PtCoO$_{2}$ delafossite / r²SCAN+rVV10 (remark: doubtful) / density of states within about 0.2 eV of the Fermi level: 0.125 states/eV per atom
Ta$_{2}$O$_{5}$ (tantalum(V) oxide) (space group I4/mmm) / r²SCAN / lattice constant a: 5.246 Å / lattice constant c: 9.555 Å / density: 5.580 g/cm³ / mean distance to the nearest neighbour: 1.906 Å [experimental value: Ta2O5 (phase not stated): density = 8.2 g/cm³ (given as specific gravity)]
B2 TiRu (space group Pm$\bar{3}$m) / PBE / elastic constant C44: 87.24 GPa
Cs$_{2}$HgBiF$_{6}$ (space group Fm$\bar{3}$m) / revTPSS (remark: doubtful: it includes the strain energy of another functional's geometry) / energy of formation: -2.21 eV per atom
BaSrTiRuO$_{6}$ (space group P4mm), under biaxial strain of -2.25% in the (110) plane / LDA (remark: doubtful) / largest spin moment on one atom: 0.001 μB
Zr$_{2}$As$_{3}$NS$_{12}$ (space group Pm) / r²SCAN+rVV10 (remark: doubtful: it includes the strain energy of another functional's geometry) / energy of formation: -0.49 eV per atom
ordered Si$_{0.5}$Ge$_{0.5}$ (space group R$\bar{3}$m) / PBE / lowest optical phonon at the zone centre (negative if imaginary): 76.84 cm⁻¹
HfZr2Ti2N5 (space group R-3m), +2% uniaxial strain along [0001], other dimensions held / RPBE / computed band gap: 0.00 eV
CuIn4 (space group I4/mmm) / PBEsol / volume: 22.2 Å³ per atom
Nb$_{2}$Mo$_{2}$S$_{5}$Se$_{3}$, freestanding sheet, under an in-plane biaxial strain of +3% / r²SCAN+rVV10 / work function: 6.05 eV
BaK$_{2}$S$_{2}$ (space group P$\bar{3}$m1), uniaxial [11$\bar{2}$0] strain of +0.5% / WC / computed band gap: 2.84 eV
Co (cobalt metal) (space group Fm$\bar{3}$m) / r²SCAN / elastic constant C12: 170.8 GPa / elastic constant C44: 164.6 GPa / largest spin moment on one atom: 1.969 μB [experimental value: C12 = 160 GPa (298 K), C44 = 92 GPa (298 K); Co (cubic close-packed (fcc), nanocrystalline, Fm-3m): ordered moment = 1.8 μB (film, 21.6 nm, for Co, 300 K, SQUID magnetometry)]
Rb2CoGe2O6 (space group C2221) / PBE+U / volume: 17.1 Å³ per atom
Tl (space group P63/mmc) / CHGNet 0.3.0 (machine-learned potential) / volume: 31.5 Å³ per atom [experimental value: volume = 28.57 Å³/atom (297 K, diffraction)]
CsLi$_{2}$Sb (space group Fm$\bar{3}$m) / MACE-MPA-0 (machine-learned potential) / lowest optical phonon at the zone centre (negative if imaginary): 77.93 cm⁻¹
ordered HfSe$_{0.75}$S$_{1.25}$, freestanding sheet, under an in-plane biaxial strain of -1.2% / HSE06@PBE / computed smallest direct gap: 1.326 eV
Nb2O5 (space group Pmm2), -0.5% biaxial strain in the (010) plane / SevenNet-0 (machine-learned potential) / energy relative to the unstrained cell: 0.910 meV/atom / mean in-plane stress, positive in tension: -2.235 GPa
Sc$_{2}$Te$_{3}$ (scandium sesquitelluride) (space group R$\bar{3}$m) / SevenNet-l3i5+D3(BJ) (machine-learned potential) / shear modulus (Hill average): 17.13 GPa / Young's modulus (Hill average): 42.79 GPa / elastic constant C11: 54.44 GPa / elastic constant C12: 12.74 GPa / elastic constant C13: 18.92 GPa / elastic constant C33: 46.04 GPa
KLaTi$_{2}$O$_{6}$ (space group Fm$\bar{3}$m) / PBEsol / energy of formation: -3.13 eV per atom
WSnO4 (space group Pnna), +2.4% biaxial strain in the (010) plane, other dimensions held / HSE06@PBE / computed band gap: 2.67 eV [experimental value: unstrained WSnO4 (α (orthorhombic), Pnna): band gap = 1.7 eV (indirect, approximate)]
B27 titanium monosilicide, uniaxial [001] strain of +2% / r²SCAN / lowest optical phonon at the zone centre (negative if imaginary): 167.8 cm⁻¹
NaCsTe (space group P4/nmm) / LDA / lowest optical phonon at the zone centre (negative if imaginary): -67.02 cm⁻¹
tetragonal BaTiO3 (space group P4mm), -1.5% biaxial strain in the (100) plane / rigid-ion Morse (force field) (remark: doubtful) / energy relative to the unstrained cell: 3.941 meV/atom / mean in-plane stress, positive in tension: -3.367 GPa
TiNbGe$_{2}$Si$_{2}$ (space group C2) / PBEsol / density of states within about 0.2 eV of the Fermi level: 0.274 states/eV per atom
GaAl$_{2}$B$_{3}$N$_{6}$ (space group Cm), uniaxial [010] strain of +0.75% / PBE0@PBE / computed smallest direct gap: 4.175 eV
CdGeI$_{4}$, freestanding sheet / PBE / electron affinity: 4.09 eV
TiSiC$_{2}$ (space group P6$_{3}$mc) / MACE-MPA-0 (machine-learned potential) / volume: 11.6 Å³ per atom
Sr$_{2}$RuNbO$_{6}$ (space group P4/mmm) / PBEsol / volume: 12.4 Å³ per atom
BAl$_{3}$Sb$_{2}$As$_{2}$ (space group Amm2) / MACE-MPA-0 (machine-learned potential) / energy of formation: -0.04 eV per atom
rutile HfO2 (space group P42/mnm), +0.8% biaxial strain in the (001) plane / rSCAN / mean electron mass: 0.75 electron masses
FeGeO$_{3}$ (iron metagermanate) (space group C2/c), under biaxial strain of -1.5% in the (001) plane / PBE / lattice constant a: 10.35 Å / lattice constant b: 8.954 Å / lattice constant c: 5.280 Å / density: 4.965 g/cm³ / mean distance to the nearest neighbour: 1.828 Å / shortest distance from Fe to its first shell of neighbours: 1.965 Å [experimental value: FeGeO3 (C2/c): a = 9.787, b = 9.132, c = 5.195 Å (powder, X-ray diffraction, on the paper's own axes)]
ordered Ge$_{0.5}$Sn$_{0.5}$I$_{2}$, freestanding sheet, under an in-plane biaxial strain of -0.75% / PBE / ionization potential: 5.78 eV